{"formula": "PdPtSn", "sg": "P-62m, no. 189", "case": "Ga(Pt) center, 1 in every 9 substituted", "xc": "r2SCAN meta-GGA", "unit-cell parameter a [Å]": 7.481, "cell parameter along the c axis [Å]": 3.247, "average nearest-neighbor distance at the 12-coordinate dopant site [Å]": 2.873, "lattice volume change on a per-atom basis [%]": 0.348}
{"formula": "Zn2PBr", "sg": "I-42d, no. 122", "case": "Sb(P) center, 1 in every 10 substituted", "xc": "r2SCAN meta-GGA", "unit-cell parameter a [Å]": 5.739, "cell parameter along the c axis [Å]": 11.62, "average nearest-neighbor distance at the 4-coordinate dopant site [Å]": 2.516, "lattice volume change on a per-atom basis [%]": 2.099}
{"formula": "Y2CuS2Te2O14", "sg": "P-1, no. 2", "measured": "a = 5.165, b = 7.815, c = 8.101 Å (298 K, X-ray diffraction, on the paper's own axes)", "xc": "r2SCAN meta-GGA", "unit-cell parameter a [Å]": 5.158, "unit cell dimension b [Å]": 7.832, "cell parameter along the c axis [Å]": 8.117, "volumetric mass density [g/cc]": 4.672, "average nearest-neighbour interatomic distance [Å]": 1.731, "mean nearest-neighbour (NN) distance of yttrium for a coordination number of 8 [Å]": 2.385}
{"formula": "Ba2LaTaO6", "sg": "C2/m, no. 12", "case": "Nb(Ta) center, 1 in every 4 substituted", "xc": "HSE06 hybrid DFT", "unit-cell parameter a [Å]": 10.51, "unit cell dimension b [Å]": 6.086, "cell parameter along the c axis [Å]": 6.147, "average nearest-neighbor distance at the 6-coordinate dopant site [Å]": 1.996, "lattice volume change on a per-atom basis [%]": -0.075}
{"formula": "ScGaAlInN4", "sg": "Pm, no. 6", "case": "Mg(Sc) center, 1 in every 4 substituted", "xc": "r2SCAN meta-GGA", "unit-cell parameter a [Å]": 5.432, "unit cell dimension b [Å]": 3.290, "cell parameter along the c axis [Å]": 5.728, "average nearest-neighbor distance at the 4-coordinate dopant site [Å]": 2.053, "lattice volume change on a per-atom basis [%]": -0.739}
{"formula": "tetragonal WO3", "sg": "P4/ncc, no. 130", "case": "In(W) center, dopant: In, 12.5%", "xc": "r2SCAN meta-GGA", "unit-cell parameter a [Å]": 5.394, "cell parameter along the c axis [Å]": 7.901, "average nearest-neighbor distance at the 5-coordinate dopant site [Å]": 2.060, "lattice volume change on a per-atom basis [%]": 6.176}
{"formula": "HgZnSeTe", "sg": "P3m1, no. 156", "xc": "r2SCAN meta-GGA", "unit-cell parameter a [Å]": 4.323, "cell parameter along the c axis [Å]": 14.35}
{"formula": "Ti2Rh5Si", "sg": "Pbam, no. 55", "xc": "r2SCAN meta-GGA", "unit-cell parameter a [Å]": 5.352, "unit cell dimension b [Å]": 10.45, "cell parameter along the c axis [Å]": 3.916}
{"formula": "Ga3SiCN3", "sg": "Pm", "xc": "HSE06 hybrid DFT", "unit-cell parameter a [Å]": 5.136, "unit cell dimension b [Å]": 3.148, "cell parameter along the c axis [Å]": 5.458}
{"formula": "Mo3S5Te", "case": "P(S) center (site 3 of 5) in a sheet, 1 in every 15 substituted", "xc": "r2SCAN meta-GGA", "unit-cell parameter a [Å]": 3.257, "unit cell dimension b [Å]": 16.85, "out-of-plane distance between the outermost atoms [Å]": 3.535, "average nearest-neighbor distance at the 3-coordinate dopant site [Å]": 2.398, "per-atom area change ΔA/A_0 [%]": 0.849}
{"formula": "Hf2Ge", "sg": "I4/mcm, no. 140", "case": "Au(Hf) center, 1 in every 16 substituted", "xc": "r2SCAN meta-GGA", "unit-cell parameter a [Å]": 6.574, "cell parameter along the c axis [Å]": 5.313, "average nearest-neighbor distance at the 15-coordinate dopant site [Å]": 3.226, "lattice volume change on a per-atom basis [%]": -0.296}
{"formula": "Zn8Ge8SiAs15", "sg": "C2, no. 5", "xc": "r2SCAN meta-GGA", "unit-cell parameter a [Å]": 11.30, "unit cell dimension b [Å]": 11.32, "cell parameter along the c axis [Å]": 12.55}
{"formula": "TiNbO4", "sg": "Pmma, no. 51", "xc": "r2SCAN meta-GGA", "unit-cell parameter a [Å]": 3.910, "unit cell dimension b [Å]": 6.251, "cell parameter along the c axis [Å]": 8.936, "volumetric mass density [g/cc]": 3.113, "average nearest-neighbour interatomic distance [Å]": 1.894, "min. internuclear distance [Å]": 1.850}
{"formula": "VB", "sg": "I4_1/amd, no. 141", "measured": "VB (orthorhombic, Cmcm): density = 5.6 g/cm³ (theoretical density)", "xc": "r2SCAN meta-GGA", "unit-cell parameter a [Å]": 2.991, "cell parameter along the c axis [Å]": 16.07, "volumetric mass density [g/cc]": 5.707, "average nearest-neighbour interatomic distance [Å]": 2.013, "min. internuclear distance [Å]": 1.800}
{"formula": "ZrPd2Au", "sg": "I4/mmm, no. 139", "xc": "r2SCAN meta-GGA", "unit-cell parameter a [Å]": 4.058, "cell parameter along the c axis [Å]": 8.119}
{"formula": "ordered Sr0.375Ca0.625", "sg": "Cmmm, no. 65", "case": "Y(Sr) center (next to 10 Ca and 2 Sr), dopant: Y, 8.33%", "xc": "r2SCAN meta-GGA", "unit-cell parameter a [Å]": 11.48, "unit cell dimension b [Å]": 11.55, "cell parameter along the c axis [Å]": 5.670, "average nearest-neighbor distance at the 12-coordinate dopant site [Å]": 3.948, "lattice volume change on a per-atom basis [%]": -2.002}
{"formula": "Sc2CF2", "sg": "P-3m1, no. 164", "case": "Si(C) center, dopant: Si, 12.5%", "xc": "HSE06+D3", "unit-cell parameter a [Å]": 3.339, "cell parameter along the c axis [Å]": 6.604, "average nearest-neighbor distance at the 6-coordinate dopant site [Å]": 2.484, "lattice volume change on a per-atom basis [%]": 1.147}
{"formula": "MgPt7Ge2Bi2", "sg": "Fmmm, no. 69", "case": "Sb(Ge) center, 1 in every 4 substituted", "xc": "r2SCAN meta-GGA", "unit-cell parameter a [Å]": 5.604, "unit cell dimension b [Å]": 5.608, "cell parameter along the c axis [Å]": 30.55, "average nearest-neighbor distance at the 5-coordinate dopant site [Å]": 2.599, "lattice volume change on a per-atom basis [%]": 1.626}
{"formula": "In2Se5", "sg": "P1, no. 1", "case": "Bi(Se) center (site 4 of 5), 1 in every 20 substituted", "xc": "r2SCAN+D3(BJ)", "unit-cell parameter a [Å]": 4.080, "unit cell dimension b [Å]": 7.998, "cell parameter along the c axis [Å]": 12.42, "average nearest-neighbor distance at the 2-coordinate dopant site [Å]": 2.794, "lattice volume change on a per-atom basis [%]": 0.348}
{"formula": "Ta5Ru6Pt", "sg": "Immm", "xc": "r2SCAN meta-GGA", "unit-cell parameter a [Å]": 4.285, "unit cell dimension b [Å]": 6.814, "cell parameter along the c axis [Å]": 12.77, "volumetric mass density [g/cc]": 15.20, "average nearest-neighbour interatomic distance [Å]": 2.659, "min. internuclear distance [Å]": 2.610}
{"formula": "Nb2MoZn", "sg": "P4/mmm, no. 123", "case": "Hf(Nb) center, 1 in every 16 substituted", "xc": "r2SCAN meta-GGA", "unit-cell parameter a [Å]": 3.285, "cell parameter along the c axis [Å]": 6.110, "average nearest-neighbor distance at the 14-coordinate dopant site [Å]": 2.982, "lattice volume change on a per-atom basis [%]": 0.536}
{"formula": "RuBiO4", "sg": "P2_1/c, no. 14", "xc": "DFT (PBEsol)", "unit-cell parameter a [Å]": 7.488, "unit cell dimension b [Å]": 5.392, "cell parameter along the c axis [Å]": 7.444, "volumetric mass density [g/cc]": 8.419, "average nearest-neighbour interatomic distance [Å]": 1.985, "angle β between the conventional lattice vectors a and c [deg]": 100.9}
{"formula": "K5PdO2I", "sg": "P4/mmm, no. 123", "xc": "r2SCAN meta-GGA", "unit-cell parameter a [Å]": 5.301, "cell parameter along the c axis [Å]": 9.235}
{"formula": "LaPtPdIn", "sg": "R3m, no. 160", "xc": "r2SCAN meta-GGA", "unit-cell parameter a [Å]": 4.646, "cell parameter along the c axis [Å]": 14.35}